First-principles data

Compound  Space group  measured  Functional  Calculated band gap [eV]
rhombohedral Bi3InS6  R3m  -  HSE06 hybrid DFT  1.45
trigonal Ba3Ti3O6(BO3)2  P31m  -  HSE06 hybrid DFT  4.15
ZrNiSi  Pnma  -  r2SCAN meta-GGA  0.00
cubic Na6SnBr8  Fm-3m  -  HSE06 hybrid DFT  3.92
cubic boron arsenide  -  band gap 1.83 eV (zincblende, single crystal, UV-Vis transmission)  G0W0 with spin-orbit coupling  1.99
Ca10V6O25  P-6  -  HSE06 hybrid DFT  3.78
tetragonal Sc4ZrN5  I4/mmm  -  r2SCAN meta-GGA  0.00
rhombohedral CaHg(CO3)2  R-3  -  HSE06 hybrid DFT  3.79
orthorhombic RbGe3As3  Pnma  -  HSE06 hybrid DFT  1.48
orthorhombic zirconium(IV) nitride  -  band gap 1.8 eV (optical absorption)  r2SCAN meta-GGA  1.42
TaW4  I4/m  -  r2SCAN meta-GGA  0.00
PbCu2FeSe4  I-42m  -  HSE06 hybrid DFT  0.00